Crystal	Space group	Case	Method	Result	measured
orthorhombic BeCu2GeS4	#40	-	LDA	heat of formation -0.6 eV per atom	-
PtLi8	I4/mmm	-	PET-OMat-S (machine-learned potential)	heat of formation -0.2 eV per atom	-
monoclinic Mg2Cd3ZnSe6	#10	-	r²SCAN	heat of formation -0.9 eV per atom	-
trigonal ordered Cd0.75Zn0.25S0.75Te0.25	#156	-2% uniaxial strain parallel to [11-20]	CAM-B3LYP	computed smallest direct gap 3.025 eV	-
cubic AlYAu2	#225	-	PBEsol	heat of formation -0.7 eV per atom	-
In3GaN3Sb	P3m1	+0.5% uniaxial strain along [0001]	HSE06	computed bandgap energy 0.0 eV	-
Mn2N	P-31m	spins parallel	mBEEF	largest on-site spin moment 2.439 μ_B	Mn2N (orthorhombic, Pbcn): ordered moment 1.6 μB (for Mn, 120 K)
trigonal TiNiB	#164	-	r²SCAN	heat of formation -0.5 eV per atom	-
monoclinic C20H14S2	#14	pressurized to 2 GPa	HSE06+D3	cell length a 13.43 Å; b-axis length 7.044 Å; length of lattice vector c 6.917 Å; density 1.633 g/cc; mean NN distance 1.200 Å; shortest C nearest-neighbour distance 1.079 Å	-
tetragonal ScMnGe	#129	-	HISS	DOS within ~0.2 eV of EF 0.256 states/eV per atom; spin polarization near the Fermi level -58.99 %; largest on-site spin moment 4.279 μ_B; relative total energy (P-62m phase taken as zero) 1.22 meV/atom	-
C40 TiSi2	P6222	-	LDA	volume per atom 14 A^3/atom	TiSi2 (Fddd): volume 14.14 Å³/atom (diffraction)
tetragonal Ag2CdSiO4	#82	-	r²SCAN	heat of formation -1.5 eV per atom	-